Calculated properties

[SCAN+rVV10] tetragonal TiSiC2 (No. 115): volume = 11.7 Å³/atom
[r2SCAN] half-Heusler TiPtGe (F-43m), at 15 GPa: volume = 16.3 Å³/atom
[OFR2] orthorhombic ordered Cd0.5Hg0.5Te (No. 31), external pressure of 1 GPa: volume = 33.7 Å³/atom
[optB86b-vdW] Heusler ScCo2Sn, external pressure of 20 GPa: volume = 13.1 Å³/atom; vs measured: ScCo2Sn (Fm-3m) at ambient pressure: volume = 14.81 Å³/atom (diffraction)
[PBEsol] rhombohedral TiHgSe2 (No. 160): volume = 22.7 Å³/atom
[PET-OMAD-S (machine-learned potential)] Ag2CuVTe4 (P-42m): volume = 29.1 Å³/atom
[rev-vdW-DF2] tetragonal SrAu2Sn2 (No. 139): volume = 26.3 Å³/atom
[PBEsol] Sr3ZnN (Pm-3m): volume = 27.8 Å³/atom
[r2SCAN] monoclinic TiO2 (No. 12): volume = 11.7 Å³/atom; vs measured: TiO2 (P42/mnm): volume = 10.39 Å³/atom (300 K, diffraction)
[SevenNet-0 (machine-learned potential)] NaBiZr2O6 (R3): volume = 14.2 Å³/atom
[PBEsol] rhombohedral CuSiAsS (No. 160): volume = 18.7 Å³/atom
[r2SCAN] cubic Sr2AuP (No. 225): volume = 26.5 Å³/atom
[r2SCAN] tetragonal Au2PdCuIn2 (No. 115): volume = 20.0 Å³/atom
[LDA] rhombohedral ordered Ba0.5Ca0.5Te (No. 166): volume = 35.1 Å³/atom
[LDA] tetragonal CuO (No. 131), +1.2% strain applied along the [001] axis: volume = 10.3 Å³/atom; vs measured: unstrained CuO (C2/c): volume = 10.11 Å³/atom (diffraction)
[MACE-MPA-0 (machine-learned potential)] orthorhombic Hf3Co6Al2In (No. 71): volume = 14.0 Å³/atom
[LDA] orthorhombic Ca3S2Se (No. 71): volume = 22.4 Å³/atom
[r2SCAN+D3(BJ)] rhombohedral TiMoS4 (No. 160), -2.4% strain applied along the [1-100] axis: volume = 18.1 Å³/atom
[rev-vdW-DF2] cubic SnBr4 (No. 215): volume = 36.0 Å³/atom; vs measured: SnBr4 (P21/c): volume = 38.96 Å³/atom (diffraction)
[LDA] Sc2ZrIn (P4/mmm), -1% biaxial strain in the (001) plane: volume = 21.3 Å³/atom
[vdW-DF2] NiWO4 (P2/c), +1.5% biaxial strain in the (100) plane (remark: not the ground state): volume = 11.7 Å³/atom; vs measured: unstrained NiWO4 (P2/c): volume = 10.65 Å³/atom (diffraction)
[revPBE0] rhombohedral AlB4P3As2 (No. 160), external pressure of 6 GPa: volume = 13.6 Å³/atom
[PBEsol] monoclinic Zn2Sb2O7 (No. 12): volume = 14.3 Å³/atom
[HSE06] hexagonal Nb2AuC (No. 194): volume = 14.8 Å³/atom